Within PBEsol, CdO (P63mc) (remark: without LO-TO splitting) is found to have a highest phonon wavenumber at q = 0 (without LO–TO splitting) of 457 cm-1. In experiments on CdO (rocksalt, Fm-3m), the highest zone-centre phonon is 262 cm⁻¹ (infrared measurements).
VLiI3 (P63/mmc) was studied in HSE06 (remark: not the ground state; without LO-TO splitting), where its highest phonon wavenumber at q = 0 (without LO–TO splitting) equals 237 cm-1.
Within PBEsol, VOs (Pm-3m) (remark: without LO-TO splitting) is found to have a highest phonon wavenumber at q = 0 (without LO–TO splitting) of 117 cm-1.
Within r2SCAN, Pb6Se5Te (C2/m) (remark: without LO-TO splitting) is found to have a highest phonon wavenumber at q = 0 (without LO–TO splitting) of 137 cm-1.
Within MACE-MPA-0 (machine-learned potential), MgGa2TiO6 (R3) (remark: without LO-TO splitting) is found to have a highest phonon wavenumber at q = 0 (without LO–TO splitting) of 676 cm-1.
Within HSE06, Ir6SiGe (I-42m) (+2.25% uniaxial strain along [001]) (remark: without LO-TO splitting) is found to have a highest phonon wavenumber at q = 0 (without LO–TO splitting) of 388 cm-1.
Within r2SCAN, Ga2InBP4 (R3m) (+1% equibiaxial strain in (0001)) (remark: without LO-TO splitting) is found to have a highest phonon wavenumber at q = 0 (without LO–TO splitting) of 725 cm-1.
PdLa2Mg2 (I4/mmm) (+3% equibiaxial strain in (001)) was studied in PBEsol (remark: without LO-TO splitting), where its highest phonon wavenumber at q = 0 (without LO–TO splitting) equals 203 cm-1.
Within r2SCAN, Mn2Ge (P63/mmc) (-1% equibiaxial strain in (0001)) (remark: without LO-TO splitting) is found to have a highest phonon wavenumber at q = 0 (without LO–TO splitting) of 290 cm-1.
BaSi2 (P6/mmm) (-2% biaxial strain in the (11-20) plane) was studied in r2SCAN (remark: doubtful: the k-mesh, or the interpolation on it, may be too coarse; without LO-TO splitting), where its highest phonon wavenumber at q = 0 (without LO–TO splitting) equals 434 cm-1. In experiments on BaSi2 (orthorhombic, Pnma), the highest zone-centre phonon is 486 cm⁻¹ (film, Raman microscopy).
Within r2SCAN, γ-Sr2GeSe4 (remark: without LO-TO splitting) is found to have a highest phonon wavenumber at q = 0 (without LO–TO splitting) of 285 cm-1.
Within r2SCAN, V2RbCsN4 (F-43m) (remark: without LO-TO splitting) is found to have a highest phonon wavenumber at q = 0 (without LO–TO splitting) of 1061 cm-1.